Simulation summary

| crystal | symmetry | observed | theory | E_f [eV/atom] |
|---|---|---|---|---|
| ferberite (ferrous tungstate) | - | formation enthalpy -1184 kJ/mol (298 K) | r2SCAN meta-GGA | -2.04 |
| L12 Fe3Pt | Pm-3m | - | revPBE | -0.09 |
| Fe3Al | Fm-3m | formation enthalpy -78 kJ/mol, or -0.202 eV/atom (assessed experimental data) | PBE+D3 | -0.21 |
| potassium metaperiodate | I41/a | formation enthalpy -467.23 kJ/mol (298 K) | PBE0 | -0.63 |
| cubic tricobalt tetraoxide | - | formation enthalpy -909.8 kJ/mol | MS2 | -1.47 |
| magnesiochromite (magnesium chromite) | - | formation enthalpy -1784.1 kJ/mol (298 K) | B3LYP | -2.72 |
| ScCu2 | I4/mmm | - | revPBE+D3 | -0.24 |
| C40 CrSi2 | P6222 | formation enthalpy -100.5 kJ/mol (hexagonal, 298 K) | DFT-LDA | -0.46 |
| Na2In2GeS6 | Cc | - | r2SCAN meta-GGA | -0.93 |
| V2CAs | P63/mmc | - | HSEsol | -0.70 |
| Cs2In2(Te4O10)(TeO3)2 | P-1 | - | rev-vdW-DF2 | -1.37 |
| gallium bromide | P21/c | GaBr3 (phase not stated): formation enthalpy -367 kJ/mol (298 K) | r2SCAN meta-GGA | -0.94 |
| Cs2MgGe3Se8 | P212121 | - | GGA-PBE | -0.73 |
| gamma'-molybdenum monocarbide | - | MoC (phase not stated): formation enthalpy -0.04336 eV/atom (298 K) | r2SCAN0 | 0.16 |
| MoPt2-type VPt2 | Immm | formation enthalpy -111.6 kJ/mol (direct synthesis calorimetry at 1473 K) | PET-OMATPES (a learned potential that was trained on r2SCAN), at its own relaxed structure and not DFT's | -0.60 |
| rock-salt lanthanum mononitride | - | formation enthalpy -302 kJ/mol (rock salt) | r2SCAN meta-GGA | -1.49 |